{"compound": "ZrTe", "space_group": "P4/nmm", "system": "-2.4% biaxial strain in the (001) plane", "experiment": "unstrained ZrTe (P-6m2): volume = 23.68 Å³/atom (diffraction)", "method": "DFT (LDA)", "volume [Å³/atom]": 23}
{"compound": "L12 TiAl3", "space_group": "Pm-3m", "system": "-0.5% biaxial strain in the (001) plane", "method": "HSE03", "volume [Å³/atom]": 15}
{"compound": "half-Heusler ErPtSb", "method": "SOGGA11", "volume [Å³/atom]": 24}
{"compound": "CuSiO3", "space_group": "Pmma", "system": "-3% uniaxial strain along [010]", "experiment": "unstrained CuSiO3 (R-3): volume = 15.50 Å³/atom (diffraction)", "method": "rVV10", "remark": "not the ground state", "volume [Å³/atom]": 12}
{"compound": "Ta3NbRh4In2", "space_group": "Amm2", "system": "-0.8% biaxial strain in the (010) plane", "method": "PET-OMAD-S (machine-learned potential)", "volume [Å³/atom]": 16}
{"compound": "HfIrCu", "space_group": "Cmcm", "system": "-1.6% biaxial strain in the (010) plane", "method": "vdW-DF3-opt1", "volume [Å³/atom]": 16}
{"compound": "CaCu2Te2", "space_group": "P-3m1", "method": "DFT (LDA)", "volume [Å³/atom]": 22}
{"compound": "Zr2Sn", "space_group": "I4/mcm", "method": "TM", "volume [Å³/atom]": 22}
{"compound": "GeSi5C2", "space_group": "Amm2", "method": "TPSS", "volume [Å³/atom]": 15}
{"compound": "AuInGe", "space_group": "F-43m", "method": "optB88-vdW", "volume [Å³/atom]": 24}
{"compound": "Ga2Te3", "space_group": "I41md", "system": "+0.75% biaxial strain in the (001) plane", "method": "PET-MAD-S 1.6 (machine-learned potential)", "volume [Å³/atom]": 36}
{"compound": "Cd4Hg2Se4TeS", "space_group": "Cm", "method": "Stillinger-Weber (force field)", "volume [Å³/atom]": 28}